{"formula": "tetragonal BaTiO3", "sg": "P4mm", "expt.": "volume 12.86 Å³/atom (diffraction)", "xc": "DFT (PBEsol)", "mean atomic volume [Å3/atom]": 12.7}